DFT results

Formula & Space group & System & Method & Remark & Result & observed \\
\hline
rocksalt lanthanum antimonide & - & - & r2SCAN & - & E_form -1.53 eV atom⁻¹ & formation enthalpy = -261.1 kJ/mol (300 K, direct-reaction isoperibol calorimetry) \\
ZrWO4 & I41/amd & - & r2SCAN & - & density 8.93 g/cm^3; ΔE vs. competing phases 200 meV per atom; cohesive energy per atom 6.88 eV atom⁻¹ & - \\
RbZnSn3 & Cmcm & (011)-oriented surface & r2SCAN & - & electron work function 3.48 eV & - \\
MgBeSe2 & I-42d & - & r2SCAN+rVV10 & - & total magnetic moment per atom 0.00 μ_B/atom & - \\
Ca2TaMoO6 & P21/m & - & r2SCAN+U & - & maximum magnetic moment on an individual atom 1.62 μ_B; magnetization 0.00 T; FM stabilisation energy against the most favourable competing order -53 meV per magnetic atom & - \\
V6AlGe & Pm-3 & - & r2SCAN & - & V/N 13.5 Å³ per atom & - \\
caesium bismuthide & Fm-3m & - & r2SCAN & - & computed bandgap 0.80 eV & band gap = 0.55 eV (β) \\
SrIr2P2 & P3221 & (20-21) surface & r2SCAN & - & γ_surf 1.24 J/m² & - \\
Sc3Ni3Ga & Cmcm & - & r2SCAN & the crystal is unstable & −ΔE_rxn for H2 uptake 2.09 eV per molecule & - \\
Zr6CoAl2 & P-62m & - & r2SCAN & - & density 6.04 g/cm^3; ΔE vs. competing phases 9 meV per atom; cohesive energy per atom 5.45 eV atom⁻¹; total DOS at the Fermi energy 1.00 per eV per atom & density = 6.08 g/cm³ (β1-K2UF6 type, X-ray density, X-ray powder diffraction) \\
Li3CuV4O12 & C2 & (110)-oriented surface & r2SCAN & - & γ_surf 0.35 J/m² & - \\
Ti3Sn7O20 & Cmmm & - & r2SCAN & - & shear elastic modulus 104 GPa; Young's modulus E 268 GPa & - \\
LaCu3Fe4O12 & Im-3 & - & r2SCAN & - & maximum magnetic moment on an individual atom 3.37 μ_B; magnetization 0.82 T; spin polarization ratio at the Fermi energy (absolute value) 93 %; FM stabilisation energy against the most favourable competing order 19 meV per magnetic atom & ordered moment = 4 μB (for Fe, 50 K, neutron powder diffraction) \\
Sr4Zn3Ga & Pm & - & r2SCAN & - & maximum magnetic moment on an individual atom 0.04 μ_B; magnetization 0.02 T; spin polarization ratio at the Fermi energy (absolute value) 25 % & - \\
Ba4FeNbO8 & Cmmm & - & HSE06 & - & maximum magnetic moment on an individual atom 4.02 μ_B; magnetization 0.00 T; FM stabilisation energy against the most favourable competing order -10 meV per magnetic atom & - \\
orthorhombic BeSiN2 & Pna21 & - & r2SCAN & - & shear elastic modulus 188 GPa; Young's modulus E 446 GPa & - \\